Zr₃NbC₄ (space group R-3m, no. 166), (0001) in-plane biaxial strain of -1% by r2SCAN meta-GGA -> volume 12 Å^3/atom
RbSi3VO9 (space group P-6c2) by PBE+U -> a-axis lattice constant 6.818 Å, unit-cell edge length c 9.690 Å
SnTiO2Se (space group Pmm2) by DFT (PBEsol) (remark: doubtful: it includes the strain energy of another functional's geometry) -> E_form -1.7 eV per atom
wurtzite SiGe (space group P6₃mc, no. 186) by B3PW91 -> calculated bandgap 1.4 eV; vs observed: Si0.5Ge0.5 (alloy, amorphous): optical gap 1.43 eV (film, hydrogenated a-Si,Ge:H, about 50 at.% Ge, magnetron sputtered, Tauc plot)
InGa3P2Sb2 (space group Pm) by DFT (PBE) -> volume 27 Å^3/atom
KCu₃MnS₄ (space group P-43m, no. 215), (001) in-plane biaxial strain of +0.75% by MACE-MPA-0 (machine-learned potential) -> strain-induced change in total energy 0.293 meV/atom, average in-plane stress (tensile positive) 0.298 GPa
Fe₄Co (space group Fmmm, no. 69), +6.75% [100]/[010] shear strain by MEAM (force field) -> strain-induced change in total energy 21.15 meV/atom, σ_shear 8.672 GPa
Ta₅ZrC₃Si₃ (space group Cm, no. 8) by DFT (PBEsol) -> density ρ 11.03 g cm⁻³, ⟨dNN⟩ 2.264 Å, a-axis lattice constant 19.87 Å, cell parameter along the b axis 3.135 Å, unit-cell edge length c 5.544 Å, angle β between the conventional lattice vectors a and c 103.3 degrees
spinel ZnCo₂S₄, uniaxially strained by +3% along [001], zero transverse strain by PET-MAD-S 1.6+D3(BJ) (machine-learned potential) -> strain-induced change in total energy 7.445 meV/atom, uniaxial normal stress (compression negative) 5.098 GPa
NaLaHf₂O₆ (space group I-42m, no. 121), (110) in-plane biaxial strain of -1% by DFT (PBE) -> volume 13 Å^3/atom
Sb₂Ga₂PAs₃ (space group R3m, no. 160) by DFT (PBEsol) -> near-Fermi-level density of states (DOS, window half-width ≈ 0.2 eV) 0.317 states/eV per atom
rock-salt BaO, pressure: 4 GPa by PBE+SOC -> electron effective mass 0.50 m_e; vs observed: BaO (phase not stated) at ambient pressure: electron mass 0.59 m_e (600 K, Hall mobility)
TiHf₂NbO₈ (space group Cmm2, no. 35) by DFT-LDA -> near-Fermi-level density of states (DOS, window half-width ≈ 0.4 eV) 0.463 states/eV per atom, spin polarization near the Fermi level 35.20 %, maximum atom-resolved spin moment 0.378 μ_B
Sn3Si5 (space group P-43m), at 2 GPa by PBE+D3(BJ) -> orientationally averaged effective hole mass (harmonic average) 0.179 m_e
Li₂VNbO₆ (space group R-3, no. 148) by DFT (PBE) (remark: doubtful) -> electron effective mass 0.58 m_e
CsCl-type NbRu by DFT (PBE) -> volume 16 Å^3/atom; vs observed: volume 16.14 Å³/atom (diffraction)
PtCuAl3 (space group P3m1), +2% biaxial strain in the (0001) plane, other dimensions held by DFT (PBE) -> lowest zone-center optical phonon frequency (negative if imaginary) 92.98 cm⁻¹
inverse spinel Mg₂SnO₄ (space group Imma, no. 74) by DFT (PBEsol) -> density ρ 4.728 g cm⁻³, ⟨dNN⟩ 2.023 Å, a-axis lattice constant 6.056 Å, cell parameter along the b axis 6.226 Å, unit-cell edge length c 8.619 Å, average distance from the Sn site to its 6 nearest neighbors 2.080 Å; vs observed: Mg2SnO4 (Fd-3m): density 4.74 g/cm³
YZn₃PAs₂ (space group P-6m2, no. 187) by DFT-LDA -> volume 25 Å^3/atom
CuTaCo₂ (space group P4/mmm, no. 123) by r²SCAN+rVV10 -> magnetic moment per atom 0.3 μ_B/atom
In₂AlAs₃ (space group I-4m2, no. 119) by DFT-LDA -> calculated bandgap 0.3 eV
Pb₃ZrTi₂O₉ (space group P4/mmm, no. 123) by DFT (PBE) (remark: doubtful) -> orientationally averaged effective hole mass (harmonic average) 1.636 m_e
HfMo₂N₃ (space group P6₃/mmc, no. 194) by SevenNet-l3i5 (machine-learned potential) -> lowest zone-center optical phonon frequency (negative if imaginary) 43.98 cm⁻¹
Pd₅CuSn₂ (space group Pmm2, no. 25) by DFT (PBEsol) -> near-Fermi-level density of states (DOS, window half-width ≈ 0.2 eV) 0.404 states/eV per atom
tetragonal LiInO₂, (001) in-plane biaxial strain of -1.5% by PBEsol+D3(BJ) -> electron effective mass 0.29 m_e
ZrSeTe, two-dimensional structure, strained +3% along both in-plane axes by DFT (PBE) (remark: doubtful) -> valence band maximum below the vacuum level 5.0 eV
LiMg₂Pt (space group Fm-3m, no. 225), biaxially strained by +2% in the (111) plane, cell otherwise fixed by PET-OMAD-S (machine-learned potential) -> lowest zone-center optical phonon frequency (negative if imaginary) 135.5 cm⁻¹
CdZn₂S₃ (space group P3m1, no. 156), -2.4% [1-100] uniaxial strain by r2SCAN meta-GGA -> calculated direct gap Eg,dir 1.847 eV
Pt₂Cu₃ (space group P6₃/mmc, no. 194) by DFT (PBE) -> E_form 0.3 eV per atom
Al₄PAsSb₂ (space group Cm, no. 8), (100) in-plane biaxial strain of +2% by DFT (PBEsol) -> electron effective mass 0.11 m_e
SnGe (space group P6₃/mmc, no. 194) by DFT (PBEsol) -> E_form 0.1 eV per atom
AlB2As3 (space group P3m1) by rVV10 -> near-Fermi-level density of states (DOS, window half-width ≈ 0.4 eV) 0.230 states/eV per atom